Simulation summary

crystal	symmetry	case	theory	remark	highest optical phonon frequency at Γ [1/cm]	lab value
In₄PSb₃	P4̄m2, No. 115	-	PBEsol	without LO-TO splitting	271	-
MoSi2-type HfPd₂	-	+1.6% (001) biaxial strain	PBE	without LO-TO splitting	186	-
wurtzite indium(III) phosphide	-	biaxially strained by +2% in the (0001) plane, cell otherwise fixed	PET-OMAD-S+D3(BJ) (machine-learned potential)	without LO-TO splitting	323	unstrained InP (zinc blende (B3), F-43m): highest zone-centre phonon = 306.9 cm⁻¹ (confocal micro-Raman)
wurtzite ZnO	P63mc	+1.5% uniaxial strain along [11-20]	PET-OMat-S+D3(BJ) (machine-learned potential)	without LO-TO splitting	526	unstrained ZnO (P63mc): highest zone-centre phonon = 551.7 cm⁻¹ (single crystal, 10 K, inelastic neutron scattering)
ScInO3	R3c	-	RPBE	without LO-TO splitting	589	-
tungsten digermanide	I4/mmm, No. 139	-	PBEsol	without LO-TO splitting	269	-
Ga₂BAs₃	Imm2, No. 44	-3% (010) biaxial strain	LDA	without LO-TO splitting	628	-
InAlPSb	P-4m2	-	PBEsol+D3(BJ)	without LO-TO splitting	386	-
PtSn₃S₅Se₃	Pm, No. 6	-	MACE-MPA-0+D3(BJ) (machine-learned potential)	without LO-TO splitting	319	-
Pt₂CuAl₆	I4/mmm, No. 139	+0.75% (001) biaxial strain	PBE	without LO-TO splitting	294	-
indium(II) sulfide	P6₃/mmc, No. 194	-	PBE+D3(BJ)	without LO-TO splitting	289	InS (Pnnm): highest zone-centre phonon = 317.6 cm⁻¹ (single crystal, 300 K, Raman scattering)
LaZrNO₂	Pmma, No. 51	-	PBEsol	without LO-TO splitting	886	-
germanium(IV) sulfide	P4₂/nmc, No. 137	-	PBE+D3(BJ)	without LO-TO splitting	450	-
Li2TaNbO6	R-3	-1.2% uniaxial strain along [0001]	PBEsol	without LO-TO splitting	896	-
antiperovskite Na₃OCl	-	-	LDA	without LO-TO splitting	446	-
Na9Si4	Cmcm	-	PET-OMat-S (machine-learned potential)	without LO-TO splitting	405	-
LiAg₂Sb	Fm3̄m, No. 225	-	PBEsol	without LO-TO splitting	251	-
tin(IV) selenide	-	isolated sheet, uniaxial strain of +2.4% in the sheet plane, transverse to the shortest primitive vector, no Poisson relaxation	PBE	without LO-TO splitting	244	-
Sn₂Si₅C₂Ge₅	R3m, No. 160	-	PET-MAD-S 1.6 (machine-learned potential)	without LO-TO splitting	756	-
SnSiO₄	Cmmm, No. 65	-3% (100) biaxial strain	rigid-ion Morse (force field)	without LO-TO splitting	998	-
Cu₂GeO₄	I4̄2m, No. 121	-	SevenNet-l3i5 (machine-learned potential)	doubtful: it relaxed to a cell whose proportions differ from the given one's by over 8%; without LO-TO splitting	641	-
sodium metathioborate	P2₁/c, No. 14	-	PBEsol	without LO-TO splitting	945	-
BaPbHf₂O₆	Cm, No. 8	-	PBEsol	doubtful: it relaxed to a cell whose proportions differ from the given one's by over 8%; without LO-TO splitting	737	-
Ag₅InSn₂	Pmm2, No. 25	-	PET-OMAD-S (machine-learned potential)	without LO-TO splitting	150	-
Rb₃NbO₈	I4̄2m, No. 121	-	r²SCAN	without LO-TO splitting	911	highest zone-centre phonon = 838 cm⁻¹ (powder, Raman)
wurtzite AlN	P63mc	+2% uniaxial strain along [0001], other dimensions held	PBEsol	without LO-TO splitting	689	AlN (F-43m): highest zone-centre phonon = 646 cm⁻¹ (film, infrared spectroscopic ellipsometry)
calcite-type ScBO3	R-3c	on the lattice of InBO3	r²SCAN	without LO-TO splitting	1194	-
InGaP₂	P3m1, No. 156	-	PET-OMat-S (machine-learned potential)	without LO-TO splitting	341	InGaP2 (alloy, F-43m): highest zone-centre phonon = 372 cm⁻¹ (infrared transmission)
CaPbTi₂O₆	Pmm2, No. 25	-	SevenNet-l3i5 (machine-learned potential)	without LO-TO splitting	754	-
2H-copper indium oxide	-	+2.4% (0001) biaxial strain	PET-OMAD-S+D3(BJ) (machine-learned potential)	without LO-TO splitting	717	unstrained CuInO2 (3-layer polytype, R-3m): highest zone-centre phonon = 678 cm⁻¹ (powder, Raman)
Bi2Te2S	R-3m	+3.6% biaxial strain in the (0001) plane	r2SCAN+rVV10	without LO-TO splitting	189	-
SnSi₄C₅	P3m1, No. 156	biaxially strained by -3.6% in the (0001) plane, cell otherwise fixed	GFN1-xTB (tight binding)	without LO-TO splitting	938	-